Calculated properties

Cd7ZnTe8 (F-43m) by DFT-HSE06 → computed band gap 1.6 eV
Y4Zr3O12 (P-1, No. 2) by DFT-HSE06 → computed band gap 5.8 eV
AgIn3P2Te2 (P-4m2, No. 115) by GW (G₀W₀@r2SCAN) → computed band gap 0.7 eV
SbSOF9 (Pnma) by r2SCAN+rVV10 → computed band gap 5.6 eV
xenotime YPO4 (I4_1/amd, No. 141) by DFT-r2SCAN → computed band gap 6.6 eV; vs measured: optical gap = 8.55 eV (powder, 7 K, exciton peak in VUV luminescence excitation spectrum)
AgAsO2 (P21) by DFT-HSE06 → computed band gap 3.5 eV
defect chalcopyrite CdGa2S4 (I-4) by G0W0 with spin-orbit coupling → computed band gap 3.7 eV; vs measured: band gap = 3.44 eV (298 K, direct; nature of gap disputed, absorption)
Pd2P2O7 (C2/c, No. 15) by DFT-HSE06 → computed band gap 2.9 eV
HgSnBi2 (P4/mmm, No. 123) by r2SCAN+rVV10 → computed band gap 0.0 eV
BiInTe (R-3m, No. 166) by DFT-HSE06 → computed band gap 0.0 eV
Ti4Os3Be (P4/mmm, No. 123) by DFT-r2SCAN → computed band gap 0.0 eV
Fe13Rh3 (P4/mmm, No. 123) by DFT-r2SCAN → computed band gap 0.0 eV
α-WO3 (P4/nmm, No. 129) by DFT-HSE06 → computed band gap 1.8 eV; vs measured: WO3 (P21/c): band gap = 2.7 eV (indirect)
C2H6SeSCl2 (Cm) by DFT-HSE06 → computed band gap 3.0 eV
Zn2TeSe (R3m, No. 160) by DFT-HSE06 → computed band gap 1.6 eV; vs measured: ZnSe0.5Te0.5 (alloy, F-43m): band gap = 2.3 eV
RbK2Au3Sb2 (R-3m) by DFT-HSE06 → computed band gap 1.4 eV
YO(OH) (P21/m) by DFT-HSE06 → computed band gap 5.8 eV
MgCN2 (I-42d, No. 122) by DD-r2SCANH → computed band gap 7.2 eV
YSc(PO4)2 (I-4m2, No. 119) by DD-r2SCANH with spin-orbit coupling → computed band gap 8.0 eV
ZnAl2Te4 (I-4, No. 82) by G0W0 with spin-orbit coupling → computed band gap 2.7 eV
InVO4 (Cmcm, No. 63) by DFT-HSE06 → computed band gap 4.7 eV
BaYAgSe3 (Cmcm, No. 63) by r2SCAN+rVV10 → computed band gap 1.6 eV
Ga2GeSe (I-42d, No. 122) by DFT-HSE06 → computed band gap 1.2 eV
BaSrYNbO6 (F-43m, No. 216) by evGW0 → computed band gap 5.3 eV
Li5GaF8 (Cmmm, No. 65) by G0W0 with spin-orbit coupling → computed band gap 12.4 eV
CaSi7P10 (P1, No. 1) by DFT-HSE06 → computed band gap 1.6 eV
KLi2(OH)3 (Cmcm, No. 63) by DFT-HSE06 → computed band gap 6.1 eV
As2Se3 (C2/m, No. 12) by G0W0 with spin-orbit coupling → computed band gap 1.1 eV; vs measured: As2Se3 (P21/c): band gap = 1.99 eV (an indirect gap, at 10 K, by electroabsorption, on a single crystal)
CsK2Ag3As2 (R-3m, No. 166) by DFT-HSE06 → computed band gap 1.6 eV
SrO (Pm-3m, No. 221) by DFT-HSE06 → computed band gap 4.3 eV; vs measured: SrO (Fm-3m): band gap = 5.77 eV
Gd2Ti2O7 pyrochlore by DFT-HSE06 → computed band gap 4.4 eV; vs measured: band gap = 3.5 eV (cubic pyrochlore)
AuCl (I41/amd) by DD-r2SCANH with spin-orbit coupling → computed band gap 2.7 eV